Simulation summary

the Ag2CuAl2 (001) surface (No. 12) (4.6 Å film) was studied in PBE, where its calculated energy gap equals 0.00 eV.
Measurements on bulk HfSiO4 (amorphous) find a band gap of 6.0 eV. Within HSE06@PBE, the zircon-type HfSiO4 (110) surface (9.3 Å film) is found to have a calculated energy gap of 6.29 eV.
In the lab, bulk Pt0.5Ni0.5 (alloy, disordered fcc, Fm-3m) shows a band gap of 0 eV (a metal, no gap). Within PBEsol, the NiPt (10-10) surface (No. 166) (3.9 Å film) is found to have a calculated energy gap of 0.00 eV.
When bulk Sn (I41/amd) is measured, the band gap is 0 eV (a metal, no gap). Within optB86b-vdW, the beta-Sn (100) surface (11.7 Å film) is found to have a calculated energy gap of 0.00 eV.
Within HSE06@PBE, the Si3As3N (0001) surface (No. 176) (3.8 Å film) is found to have a calculated energy gap of 2.87 eV.
In the lab, BN (P-6m2) shows an optical gap of 6.04 eV (deep-UV cryogenic micro-photoluminescence of the exciton). BN (No. 187) was studied in GW (G0W0 from PBEsol), where its calculated energy gap equals 5.92 eV.
As measured, Cr2GaC (P63/mmc) has a band gap of 0 eV (Cr2AlC type, a metal, no gap). Within r2SCAN, Cr2GaC MAX phase (P63/mmc) is found to have a calculated energy gap of 0.00 eV.
MgHfTiO5 (No. 12) was studied in HSEsol, where its calculated energy gap equals 4.50 eV.
In experiments on bulk Sb2S3 (orthorhombic stibnite, Pnma), the band gap is 1.7 eV (single crystal, optical absorption). A free-standing 2D crystal of Sb2S3 (No. 166) (1 layer) was studied in HSEsol, where its calculated energy gap equals 1.15 eV.
GeSb2Se2Te2 (No. 160) was studied in LDA (remark: doubtful: the gap is so narrow that the bands may be crossed or inverted), where its calculated energy gap equals 0.13 eV.
SrH2 (No. 225) was studied in HSE06@PBE, where its calculated energy gap equals 1.82 eV.
In experiments on LiInSe2 (Pna21), the band gap is 2.86 eV (orthorhombic, direct). Within PBEsol+D3, β-NaFeO2-type LiInSe2 is found to have a calculated energy gap of 1.49 eV.
The (10-10) surface of Ca2NH (P-3m1) (15.0 Å film) was studied in HSE06@PBE, where its calculated energy gap equals 1.38 eV.
Within PBE, Cd2STe (No. 156) (remark: doubtful: the gap is so narrow that the bands may be crossed or inverted) is found to have a calculated energy gap of 0.12 eV.
Within PBEsol, the (100) surface of FeCoTe2 (Imm2) (7.9 Å film) is found to have a calculated energy gap of 0.00 eV.
the B2PSb (11-20) surface (No. 156) (8.7 Å film) was studied in HSE03, where its calculated energy gap equals 0.77 eV.
the half-Heusler ScAuSn (110) surface (16.1 Å film) was studied in r2SCAN, where its calculated energy gap equals 0.00 eV.
Pb5Se3Te2 (No. 12) was studied in LDA, where its calculated energy gap equals 0.29 eV.
the L11 PtCu (10-10) surface (6.3 Å film) was studied in vdW-DF-C09, where its calculated energy gap equals 0.00 eV.
Experimentally, SnS2 (P-3m1) has a band gap of 2.27 eV (monolayer). A free-standing 2D crystal of 2H-SnS2 (No. 164) (4 layers) was studied in HSE06@PBE, where its calculated energy gap equals 2.18 eV.
In the lab, SiO2 (amorphous, fused silica) shows a band gap of 9.0 eV (298 K). alpha-cristobalite SiO2 was studied in HSE06@PBE, where its calculated energy gap equals 7.43 eV.
Within WC, the TaNb3 (110) surface (No. 225) (9.3 Å film) is found to have a calculated energy gap of 0.00 eV.
In the lab, bulk CoFe (phase not stated) shows a band gap of 0 eV (metallic, no gap). Within PBE, the CoFe (100) surface (No. 12) (8.5 Å film) is found to have a calculated energy gap of 0.00 eV.
Experiment gives GaAlO3 (alloy, R-3c) a band gap of 6.45 eV (film, XPS energy-loss onset). Within PBE, GaAlO3 (No. 148) is found to have a calculated energy gap of 3.74 eV.